Computed values

1. HfSnS4 in P-3m1: PBE+D3(BJ) density 5.344 g/cm³, mean distance to the nearest neighbour 2.558 Å, lattice constant a 3.632 Å, lattice constant c 11.57 Å, mean distance from the S site to its 3 nearest neighbours 2.558 Å
2. ZrRuSi2 in Pmn21: GGA-PBEsol formation energy -0.75 eV per atom
3. SrTi2HfO6 in R32: SevenNet-0 (machine-learned potential) formation energy -2.98 eV per atom
4. HfSnO4 in Cmmm: GGA-PBE lattice constant a 6.853 Å, lattice constant b 6.903 Å, lattice constant c 3.226 Å, density 7.861 g/cm³, mean distance to the nearest neighbour 2.093 Å
5. Al4C2Ge in R3m, at p = 4 GPa: GGA-PBE calculated band gap 0.00 eV
6. PtFe3 in P4/mmm: GGA-PBEsol volume 12.4 Å³ per atom; vs measured: PtFe3 (Pm-3m): volume 12.97 Å³/atom (diffraction)
7. B2 CoAl in Pm-3m, at 3 GPa: MS2 volume 11.1 Å³ per atom
8. Li2ZnSnSe4 in I-4, (001) in-plane biaxial strain of +2%: HSE calculated smallest direct gap 2.389 eV; vs measured: unstrained Li2ZnSnSe4 (monoclinic, Pc): band gap 2.0 eV
9. LuAuGe in P63mc, uniaxially strained by +1.5% along [11-20]: MS2 energy relative to the unstrained cell 1.490 meV/atom, uniaxial stress, positive in tension 1.879 GPa
10. ScNi2Si2 in I4/mmm: GGA-PBE density 5.178 g/cm³, mean distance to the nearest neighbour 2.409 Å, lattice constant a 3.820 Å, lattice constant c 9.602 Å, mean distance from the Sc site to its 16 nearest neighbours 3.004 Å; vs measured: a = 3.806, c = 9.579 Å (tetragonal)
11. ZrPbS in P4/nmm, under biaxial strain of -4.5% in the (001) plane, other dimensions fixed: r2SCAN+rVV10 (remark: doubtful: it includes the strain energy of another functional's geometry) energy relative to the unstrained cell 102.8 meV/atom
12. As2TaOsO8 in I-4: SevenNet-0 (machine-learned potential) (remark: without LO-TO splitting) highest zone-center phonon 750 cm⁻¹
13. PdO in F-43m: GGA-PBEsol (remark: doubtful: a missing or small moment may come from starting with too little spin, or none) energy relative to the P42/mmc structure 678.6 meV/atom
14. Ge3N4 in P31c, +1.5% biaxial strain in the (11-20) plane: PBE+D3(BJ) calculated smallest direct gap 2.214 eV
15. PdCo2Ni in P21/m, (100) in-plane biaxial strain of +1%: GGA-PBEsol lattice constant a 5.055 Å, lattice constant b 2.595 Å, lattice constant c 7.134 Å, density 10.04 g/cm³, mean distance to the nearest neighbour 2.447 Å, shortest distance from Ni to its first shell of neighbours 2.489 Å
16. Co8GeSi7 in R3: GGA-PBEsol lattice constant a 6.229 Å, lattice constant c 15.31 Å, density 7.171 g/cm³, mean distance to the nearest neighbour 2.300 Å
17. columbite TiO2, uniaxially strained by -2% along [010]: HSE calculated smallest direct gap 4.112 eV; vs measured: unstrained TiO2 (anatase, I41/amd): smallest direct gap 3.98 eV (experiment quoted from earlier work)
18. MgV7O12 in P1: r²SCAN magnetic moment 0.15 μB per atom
19. Fe2CoPt3Ni2 in Pmm2: EAM (force field) volume 12.2 Å³ per atom
20. NaCl-type NaI, at p = 0.5 GPa: GW (G0W0 from PBE) calculated band gap 5.64 eV; vs measured: NaI (Fm-3m) at ambient pressure: band gap 5.9 eV (at an uncertain temperature)
21. corundum-type In2O3 in R-3c, [1-100]–[0001] shear strain: +1.5%: r²SCAN (remark: without LO-TO splitting) highest zone-center phonon 612 cm⁻¹; vs measured: unstrained In2O3 (R-3c): highest zone-centre phonon 590.3 cm⁻¹ (powder, room-temperature Raman scattering)
22. In4P3Cl3 in P-1, (001) in-plane biaxial strain of -2%: PBE+D3(BJ) volume 23.8 Å³ per atom
23. Li2KInF6 in Fm-3m: PET-MAD-S 1.6 (machine-learned potential) formation energy -2.58 eV per atom
24. WSe2, 2D sheet: GGA-PBE (remark: doubtful) work function 4.91 eV
25. Y2ScInN4 in R3m: PET-MAD-S 1.6+D3(BJ) (machine-learned potential) lowest optical phonon at the zone centre (negative if imaginary) 97.35 cm⁻¹
26. Mg14ZnIn in Amm2: WC (remark: doubtful: it includes the strain energy of another functional's geometry) formation energy -0.02 eV per atom
27. VCoSi in F-43m: GW (G0W0 from PBE) calculated smallest direct gap 1.760 eV
28. SnO2 in P6222: r²SCAN density 3.651 g/cm³, mean distance to the nearest neighbour 1.928 Å, lattice constant a 5.998 Å, lattice constant c 6.600 Å, shortest distance from Sn to another atom 1.928 Å; vs measured: SnO2 (phase not stated): density 6950 kg/m³, or 6.95 g/cm³ (tetragonal)
29. Cd2SSe in P4/nmm: PET-OMat-S (machine-learned potential) (remark: doubtful: it includes the strain energy of another functional's geometry) formation energy -0.49 eV per atom
30. TaCuAl in Cmmm: r²SCAN density of states within about 0.2 eV of the Fermi level 0.368 states/eV per atom
31. Ti2VCN2 in C2, C2 configuration: GGA-PBEsol calculated band gap 0.00 eV
32. InGa5Al2N8 in I-4m2: GLLB-SC electron effective mass 0.21 electron masses